Simulation summary

rev-vdW-DF2 predicts that orthorhombic AgAlCuPt in Pmmm, orthorhombic has a volume of 14.5 Å³/atom. DFT (r2SCAN) predicts that CoPdNi2 in R3m (-1.2% biaxial strain in the (0001) plane) has a volume of 11.7 Å³/atom. DFT (r2SCAN) predicts that tetragonal SeZr in P4/nmm, tetragonal has a volume of 20.9 Å³/atom. r²SCAN+rVV10 predicts that hexagonal CaH6LuNa in P-6, hexagonal has a volume of 10.6 Å³/atom. HISS predicts that monoclinic O3Ra4S in C2/m, monoclinic has a volume of 27.1 Å³/atom. DFT (r2SCAN) gives Ga3AlSb4 in Cm a volume of 29.3 Å³/atom. DFT (PBEsol) predicts that hexagonal AuGaV in P-62m, hexagonal (remark: not the ground state) has a volume of 15.3 Å³/atom. r²SCAN+D3(BJ) gives orthorhombic Au3F2S in Immm, orthorhombic (+2.4% [100] uniaxial strain) a volume of 16.7 Å³/atom. DFT (PBEsol) gives InGaAlN3 in Cm a volume of 12.3 Å³/atom. vdW-DF2 gives tetragonal Ge4NbTi3Zr4 in I-42m, tetragonal a volume of 19.4 Å³/atom. r²SCAN-L predicts that tetragonal Ni3Ta has a volume of 12.2 Å³/atom. Experiment gives it a volume of 12.26 Å³/atom (diffraction). r²SCAN+SOC gives tetragonal CuInSc2 in P4/mmm, tetragonal a volume of 19.7 Å³/atom.